First-principles data

- 8H-SiC (space group P6$_{3}$mc, #186), uniaxial strain ε = +3% along [0001]: r²SCAN (remark: without LO-TO splitting) maximum zone-center phonon frequency (no LO-TO splitting) 912 1/cm [lab value: unstrained SiC (3-layer polytype, F-43m): highest zone-centre phonon = 795 cm⁻¹ (Raman)]
- SrMgPtGe$_{2}$ (space group I-4m2, #119): GGA-PBEsol (remark: without LO-TO splitting) maximum zone-center phonon frequency (no LO-TO splitting) 287 1/cm
- Ge3STe5 (space group P3m1): SCAN+rVV10 calculated band gap 0.00 eV
- CsAgAsCl$_{6}$ (space group C2, #5), uniaxial strain ε = +0.5% along [001]: r²SCAN (remark: doubtful: the average over energy may be far from the value at the Fermi level itself, and can even change the other way) D(E) averaged from about 0.2 eV below to about 0.2 eV above E$_{F}$ 0.581 states/eV per atom
- NbW (space group Amm2, #38): r²SCAN theoretical density 13.71 g/cm3, mean nearest-neighbor separation 2.778 angstrom, lattice constant a 4.553 angstrom, b lattice parameter 6.446 angstrom, lattice parameter c 9.135 angstrom, ⟨d$_{NN}$⟩ (Nb site, 14-fold coordination) 2.979 angstrom
- TiMo3N4 (space group P-3m1): HSE12s V/N 9.6 A^3/atom
- Cd$_{6}$SeS$_{3}$Te$_{2}$ (space group C2, #5): PET-OMAD-S+D3(BJ) (machine-learned potential) lowest Γ-point phonon frequency excluding acoustic modes (imaginary reported as negative) 29.44 1/cm
- MgTa2O6 (space group C2/m): GGA-PBEsol (remark: doubtful) direction-averaged hole mass m$_{h}$ (harmonic mean) 2.893 m0